Computed values

Within HSEsol, RbBaBi [P63/mmc] is found to have a computed bandgap of 0.5 eV.
Within HSE06 hybrid DFT, Al5AsBi2P2 [I-4m2] is found to have a computed bandgap of 0.9 eV.
Within GW (G0W0@LDA), In2S3 [R-3c] (+4.5% shear strain between [0001] and [1-100]) is found to have a computed bandgap of 1.2 eV. When unstrained In2S3 (β, I41/amd) is measured, the band gap is 2.0 eV.
AlBNP [P3m1] (+1.5% biaxial strain in the (0001) plane) was studied in HSE12s, where its computed bandgap equals 2.2 eV.
ordered PbS0.75Se0.25 [C2/m] was studied in HSE06 hybrid DFT, where its computed bandgap equals 0.8 eV.
Heusler Co2FeSi (-2.4% uniaxial strain along [001]) was studied in HSE06 hybrid DFT, where its computed bandgap equals 0.0 eV.
ScCuSSe [P3m1] was studied in rSCAN, where its computed bandgap equals 0.9 eV.
LaCu2InO4 [P-3m1] (+3% biaxial strain in the (0001) plane, other dimensions held) was studied in AM05 (remark: doubtful: the gap is so narrow that the bands may be crossed or inverted), where its computed bandgap equals 0.0 eV.
Within HISS, cubic NbO6Pb2Sc is found to have a computed bandgap of 4.2 eV. In the lab, NbO6Pb2Sc (alloy, Pm-3m) shows a band gap of 3.2 eV (optical absorption edge).
Within DD-PBE0, ordered Ga0.625Al0.375P0.625As0.375 [P3m1] is found to have a computed bandgap of 1.7 eV.
Within HSE06 hybrid DFT, I5Rb2STa [I4mm] (on the lattice of Rb2TaSBr5) is found to have a computed bandgap of 1.4 eV.
Cl6IrLiTl2 [I4/m] was studied in r2SCAN meta-GGA, where its computed bandgap equals 1.9 eV.
Within DD-RSH-CAM, NaLa2TaO6 [P21/c] (+2.25% shear strain between [010] and [100]) is found to have a computed bandgap of 7.1 eV.
Al2Cu2YZr [P-6m2] was studied in HSE06 hybrid DFT, where its computed bandgap equals 0.0 eV.
Within HSE06 hybrid DFT, CoCr2O6Sn [R3] is found to have a computed bandgap of 3.9 eV.
Within HSE06 hybrid DFT, Mg2Nb2Se7 [C2/m] is found to have a computed bandgap of 0.7 eV.